Computed values

Within PBEsol, Co6 Ga5 Ge1 (Cmmm) is found to have a longitudinal speed of sound in a polycrystal of 5.508 km/s, a transverse speed of sound in a polycrystal of 2.614 km/s and an elastic Debye temperature of 387.8 K.
Within BEEF-vdW, the (001) face of K2 Se4 Tl1 V1 (I-42m) (film thickness 15.3 Å) is found to have an ionization potential of 5.58 eV.
Within HSE03, the (100) face of Ag1 B1 O4 Zn2 (I-42m) (film thickness 7.1 Å) is found to have an electron affinity of 5.35 eV.
A neutral Ge vacancy (5-fold site) in LaRuGe3 (I4mm) (25-atom cell) was studied in r2SCAN, where its mean outward shift of the defect site's first shell of neighbours equals 0.013 Å and its largest shift of a host atom equals 0.073 Å.
The (100) face of Ca3 Pd1 Zn8 (C2/m) (film thickness 13.1 Å) was studied in r2SCAN, where its computed band gap equals 0.00 eV.
A neutral vacant titanium site (VTi) in Pd4 Ti3 (R-3) (supercell of 28 atoms, under palladium-rich conditions) was studied in PBEsol, where its defect formation energy equals 0.31 eV.
Within PBEsol, As2 Ba2 Mg2 O1 (I4/mmm) is found to have a volume of 23.2 Å³ per atom.
Within r2SCAN, MnP-type NiSi (Pnma) is found to have a volume of 11.9 Å³ per atom. When it is measured, the volume is 12.10 Å³/atom (diffraction).
Within LDA, a (001)-oriented slab of Cu1 Sn2 (thickness t ≈ 12 Å) is found to have a density of states within about 0.2 eV of the Fermi level of 0.470 states/eV per atom.
Within optB88-vdW, Zr substituting for W in hexagonal WC (P-6m2) (1 in 18) (remark: doubtful: it includes the strain energy of another functional's geometry) is found to have a substitution energy of 0.94 eV.
Within r²SCAN+rVV10, aluminum substituting for sulfur (AlS) in hexagonal GaS (1 out of 16) is found to have a computed widest gap near the Fermi level of 0.246 eV and a computed gap between filled and empty levels of 0.000 eV. Experimentally, undoped GaS (P63/mmc) has a band gap of 2.5 eV.
The (100) face of Cd3 S5 Zn2 (C2) (film thickness 17.9 Å) was studied in HISS, where its computed band gap equals 2.46 eV.
The (11-20) face of LiNbO3-type MgSnO3 (film thickness 7.9 Å) was studied in TASK, where its computed band gap equals 2.58 eV. In the lab, MgSnO3 (phase not stated) shows an optical gap of 3.38 eV (film, direct allowed, spray-deposited from 1:1 Mg:Sn solution, annealed at 500 C, Tauc plot).
Within HSE06, the (10-10) surface of Ra2SrPo3 (P-3m1) (8.7 Å film) is found to have a computed band gap of 1.65 eV.
Within HSE06, palladium substituting for iridium (Pd_Ir) (site 3 of 4) in Co1 Ge2 Ir1 V2 (Pm) (1 out of 8) (remark: doubtful: it includes the strain energy of another functional's geometry) is found to have a substitution energy of 1.71 eV.
Within HISS, Al1 Au2 Ti2 Tl1 (P-4m2) is found to have a computed band gap of 0.79 eV.
Within PBEsol, In2 S5 Si1 (P1) is found to have a volume of 26.9 Å³ per atom.
A neutral N vacancy (site 1 of 6) in ScIn2Ga3N6 (Cm) (36-atom cell, from the pure elements) was studied in PBEsol, where its defect formation energy equals 2.26 eV.
The (100) face of Fe2 Ni1 Pt1 (I-4m2) (film thickness 7.3 Å) was studied in TM, where its net moment equals 1.74 μB per atom.
Within HSE06+D3, a two-dimensional (2D) nanosheet of Br1 Lu1 O1 (R-3m) (2 ML) is found to have a mean distance to the nearest neighbour of 2.451 Å, a height between the outermost atoms of 16.61 Å and a mean spacing of the layers of 10.02 Å.
Within PBEsol, a neutral vacant barium site (VBa) (site 2 of 3) in Ba3 Co1 Mn2 O9 (R3m) (supercell of 30 atoms) is found to have a density of states within about 0.4 eV of the Fermi level of 0.524 states/eV per atom, a spin polarisation near the Fermi level of -30.93 % and a largest spin moment on one atom of 2.263 μB.
The (100) face of Ag1 Pr1 Sb2 (P4/nmm) (film thickness 6.5 Å) was studied in PBEsol, where its net moment equals 0.52 μB per atom.
Silicon substituting for germanium (SiGe) in Ge1 H2 K3 N1 O3 (P-1) (1 out of 4) was studied in r2SCAN, where its substitution energy equals -3.40 eV.
Within r2SCAN, a neutral O interstitial in Sn4GeSi9 (Cm) (42-atom cell) is found to have a largest shift of a host atom of 1.704 Å.